Task: estimate the HSE result for the (0001) surface plane of beta-germanium nitride (P6₃/m, No. 176) (7.8-Å-thick slab).
Answer: calculated E_gap 1.8 eV

Task: estimate the HSE06@PBE result for the (110) surface plane of aluminum antimonide (AlSb) (F-43m, No. 216) (8.7-Å-thick slab).
Answer: calculated E_gap 1.3 eV
In the lab, bulk AlSb (F-43m) shows a band gap of 1.6 eV (300 K).

Task: estimate the r2SCAN+rVV10 result for the (100) surface plane of CGe₂Si₂Sn (Imm2, No. 44) (5.6-Å-thick slab).
Answer: calculated E_gap 0.0 eV

Task: estimate the HSE06@PBE result for the (11-20) surface plane of CdSe₂Zn (P3m1, No. 156) (4.1-Å-thick slab).
Answer: calculated E_gap 3.3 eV
Measurements on bulk CdSe2Zn (alloy, F-43m) find a band gap of 2.1 eV (experimental value quoted from Adachi's 2009 compilation).

Q: What does HSE06+D3(BJ) give for MgO (F-43m)?
A: The calculated E_gap is 5.3 eV.
In the lab, MgO (Fm-3m) shows a band gap of 7.8 eV.

Task: estimate the revPBE result for the (100) surface plane of hafnium oxide (HfO₂) (P4₂/nmc, No. 137) (10.7-Å-thick slab).
Answer: calculated E_gap 3.9 eV
Measurements on bulk HfO2 (monoclinic, P21/c) find a band gap of 5.7 eV.

Q: What does HSE06@PBE give for the (010) surface plane of Si₅Sn (Imm2, No. 44) (17.8 Å slab, dangling bonds saturated with H)?
A: The calculated E_gap is 1.1 eV.

Q: What does GGA-PBE give for Ir₄Pd (C2/m, No. 12)?
A: The calculated E_gap is 0.0 eV.

Task: estimate the B3LYP result for the (11-20) surface plane of Al₂InN₄Sc (P3m1, No. 156) (6.6-Å-thick slab).
Answer: calculated E_gap 2.9 eV

Task: estimate the HSEsol result for a thin (110)-oriented layer of Ge₂N₂O (approx. thickness 9 Å, Sb instead of the outermost N).
Answer: calculated E_gap 0.9 eV

Q: What does GGA-PBEsol give for lanthanum oxytelluride (La₂O₂Te) (I4/mmm, No. 139)?
A: The calculated E_gap is 2.0 eV.

Task: estimate the HSE06@PBE result for the (311) surface plane of cubic strontium fluoride (10.6-Å-thick slab).
Answer: calculated E_gap 7.4 eV

Task: estimate the HSE06@PBE result for the (010) surface plane of ferroelectric sodium nitrite (13.7-Å-thick slab).
Answer: calculated E_gap 3.9 eV
Experiment gives bulk NaNO2 (Imm2) an optical gap of 3.14 eV (293 K).

Task: estimate the r2SCAN+D3(BJ) result for AuCuF₂O₄ (C2, No. 5).
Answer: calculated E_gap 0.6 eV

Task: estimate the DFT-LDA result for a thin (100)-oriented layer of AsGa₂InP₂ (thickness: approx. 8 Å, indexing: ordered cell, substitution: N for outermost As).
Answer: calculated E_gap 0.9 eV

Task: estimate the HSE06@PBE result for the (110) surface plane of zinc-blende GeSi (15.7 Å slab, dangling bonds saturated with H).
Answer: calculated E_gap 1.5 eV
Measurements on Si0.5Ge0.5 (alloy, amorphous) find an optical gap of 1.43 eV (film, hydrogenated a-Si,Ge:H, about 50 at.% Ge, magnetron sputtered, Tauc plot).